First-principles data

At the DFT (PBEsol) level, BaPbZr$_{2}$O$_{6}$ (barium lead zirconium oxide) [P4/mmm] shows a lattice constant a of 4.164 Å, a lattice constant c of 8.323 Å, a density of 7.168 g/cm³, a mean distance to the nearest neighbour of 2.249 Å, a shortest distance from Zr to its first shell of neighbours of 2.060 Å and a longest distance from Zr to its first shell of neighbours of 2.101 Å.
According to DFT (PBEsol), Mg4Ir10CoNiB4 [P4/m] (-3.6% biaxial strain in the (001) plane) has a lattice constant a of 8.979 Å, a lattice constant c of 2.970 Å, a density of 15.12 g/cm³, a mean distance to the nearest neighbour of 2.249 Å, a shortest distance from Co to its first shell of neighbours of 2.493 Å and a longest distance from Co to its first shell of neighbours of 2.493 Å.
According to DFT (r2SCAN), Sc$_{4}$In$_{3}$YN$_{8}$ (scandium indium yttrium nitride) [Pm] ((001) plane strained biaxially by +1.6%) has a lattice constant a of 5.764 Å, a lattice constant b of 3.331 Å, a lattice constant c of 10.69 Å, a density of 5.960 g/cm³, a mean distance to the nearest neighbour of 2.294 Å and a shortest distance from In to its first shell of neighbours of 2.287 Å.
At the DFT (r2SCAN) level, HfPtSe$_{2}$Te$_{2}$ [P2/m] (pressure: 3 GPa) shows a lattice constant a of 6.333 Å, a lattice constant b of 3.821 Å, a lattice constant c of 6.062 Å, a density of 8.907 g/cm³, a mean distance to the nearest neighbour of 2.629 Å and a shortest distance from Pt to its first shell of neighbours of 2.538 Å.
According to DFT (PBEsol), rock-salt CsCl [Fm-3m] (at 1.5 GPa) has a lattice constant a of 6.716 Å, a density of 3.692 g/cm³, a mean distance to the nearest neighbour of 3.358 Å, a shortest distance from Cl to its first shell of neighbours of 3.358 Å, a longest distance from Cl to its first shell of neighbours of 3.358 Å and a change in volume of -7.808 %. Experimentally, CsCl (halite type, Fm-3m) at ambient pressure has a density of 3.23 g/cm³ (high-temperature phase). Experimentally, CsCl (rocksalt, Fm-3m) at ambient pressure has a = 7.02 Å.
At the PBE+U level, Rb$_{6}$Mn$_{2}$O$_{7}$ (rubidium manganese oxide) [P2$_{1}$/c] shows a lattice constant a of 6.965 Å, a lattice constant b of 9.536 Å, a lattice constant c of 11.69 Å and a β of the conventional cell of 123.9 °.
According to PBE+D3(BJ), HfSSe [P2$_{1}$/m] has a lattice constant a of 5.972 Å, a lattice constant b of 3.660 Å, a lattice constant c of 6.324 Å, a density of 6.958 g/cm³, a mean distance to the nearest neighbour of 2.573 Å and a β of the conventional cell of 90.72 °.
According to DFT (PBEsol), spinel CoNi$_{2}$S$_{4}$ [Fd$\bar{3}$m] (pressure: 8 GPa) has a lattice constant a of 9.089 Å, a density of 5.388 g/cm³, a mean distance to the nearest neighbour of 2.107 Å, a shortest distance from Co to its first shell of neighbours of 2.063 Å, a longest distance from Co to its first shell of neighbours of 2.063 Å and a change in volume of -4.819 %. In the lab, CoNi2S4 (Fd-3m) at ambient pressure shows a = 9.424 Å (X-ray and neutron powder diffraction).
At the DFT (PBEsol) level, LiMgPtSn [F-43m] shows a lattice constant a of 6.415 Å, a density of 8.683 g/cm³ and a mean distance to the nearest neighbour of 2.778 Å. Experiment gives it a = 6.368 Å (powder X-ray diffraction).
At the DFT (r2SCAN) level, In$_{4}$P$_{2}$AsSb [Pm] (uniaxial strain ∥ [001]: +1.5%) shows a lattice constant a of 7.506 Å, a lattice constant b of 4.301 Å, a lattice constant c of 7.626 Å, a density of 5.156 g/cm³, a mean distance to the nearest neighbour of 2.613 Å and a shortest distance from As to its first shell of neighbours of 2.618 Å.
According to DFT (PBE), TiVGe$_{2}$Si$_{2}$ [F222] has a lattice constant a of 4.828 Å, a lattice constant b of 8.345 Å, a lattice constant c of 8.600 Å, a density of 5.756 g/cm³, a mean distance to the nearest neighbour of 2.556 Å and a shortest distance from Si to its first shell of neighbours of 2.549 Å.
According to DFT (PBEsol), NbTi$_{3}$Si$_{3}$Ge [Pm] has a lattice constant a of 4.403 Å, a lattice constant b of 3.582 Å, a lattice constant c of 7.530 Å, a density of 5.502 g/cm³, a mean distance to the nearest neighbour of 2.577 Å and a β of the conventional cell of 90.78 °.
According to DFT (PBEsol), Sr$_{2}$FeVO$_{6}$ (strontium iron vanadium oxide) [P4/mmm] (pressure: 4 GPa) has a lattice constant a of 3.787 Å, a lattice constant c of 7.533 Å, a density of 5.810 g/cm³ and a mean distance to the nearest neighbour of 2.024 Å.
According to DFT (r2SCAN), NaLuS$_{2}$ (sodium lutetium sulfide) [R$\bar{3}$m] (uniaxial strain ∥ [1$\bar{1}$00]: +3%) has a lattice constant a of 3.971 Å, a lattice constant c of 19.62 Å, a density of 4.957 g/cm³, a mean distance to the nearest neighbour of 2.743 Å, a shortest distance from Na to its first shell of neighbours of 2.887 Å and a longest distance from Na to its first shell of neighbours of 2.930 Å. In experiments on unstrained NaLuS2 (R-3m), a = 3.891 Å (X-ray diffraction).
According to DFT (PBEsol), hexagonal tripotassium antimonide ((0001) plane strained biaxially by +2%) has a lattice constant a of 6.141 Å, a lattice constant c of 10.63 Å, a density of 2.286 g/cm³, a mean distance to the nearest neighbour of 3.525 Å, a shortest distance from Sb to its first shell of neighbours of 3.518 Å and a longest distance from Sb to its first shell of neighbours of 3.975 Å. As measured, unstrained K3Sb (hexagonal, P63/mmc) has a density of 2.35 g/cm³ (calculated from crystal structure). As measured, unstrained K3Sb (α, P63/mmc) has a = 6.03, c = 10.69 Å.
At the DFT (r2SCAN) level, LiMnO$_{2}$ (lithium manganese dioxide) [Pmmn] ((010) plane strained biaxially by +0.5%) shows a lattice constant a of 2.812 Å, a lattice constant b of 4.534 Å, a lattice constant c of 5.738 Å, a density of 4.261 g/cm³, a mean distance to the nearest neighbour of 1.951 Å and a shortest distance from O to its first shell of neighbours of 1.904 Å. In the lab, LiMnO2 (Pmmn) shows a = 2.804, b = 4.576, c = 5.758 Å (diffraction, on the paper's own axes). In the lab, unstrained LiMnO2 (orthorhombic, Pmmn) shows a density of 4.2 g/cm³.